ordered Ga₀.₅Al₀.₅N (#123), 5 GPa | LDA | volume: 9 Å³ per atom
9R elemental lithium (#166) | LDA | volume: 19 Å³ per atom [experiment: volume 21.06 Å³/atom (20 K, diffraction)]
O3-NaScO2 (R-3m) | PET-OMAD-S (machine-learned potential) | volume: 12 Å³ per atom [experiment: volume 11.77 Å³/atom (diffraction)]
Ag₂CuTi (#156) | rev-vdW-DF2 | volume: 16 Å³ per atom
ZnO (F-43m), -2.4% uniaxial strain along [110] | rigid-ion Morse (force field) | volume: 12 Å³ per atom [experiment: unstrained ZnO (P63mc): volume 11.90 Å³/atom (293 K, diffraction)]
TiMo₃ (#65) | PBEsol | volume: 15 Å³ per atom
A15 Ta3Si (Pm-3n) | PBE+rVV10L | volume: 17 Å³ per atom
Zr₂Ag (#139) | EAM (force field) (remark: doubtful: it relaxed to a cell whose proportions differ from the given one's by over 8%) | volume: 21 Å³ per atom [experiment: volume 21.08 Å³/atom (diffraction)]
tiemannite (mercury(II) selenide) | Stillinger-Weber (force field) | volume: 28 Å³ per atom [experiment: volume 28.15 Å³/atom (diffraction)]
PbSb2O6-type SrSb2O6 (P-31m) | PBEsol | volume: 15 Å³ per atom [experiment: volume 14.35 Å³/atom (294 K, diffraction)]
rock-salt magnesium monosulfide | revPBE | volume: 18 Å³ per atom [experiment: volume 17.61 Å³/atom (diffraction)]
SrCaFe₄As₄ (#65) | LDA | volume: 16 Å³ per atom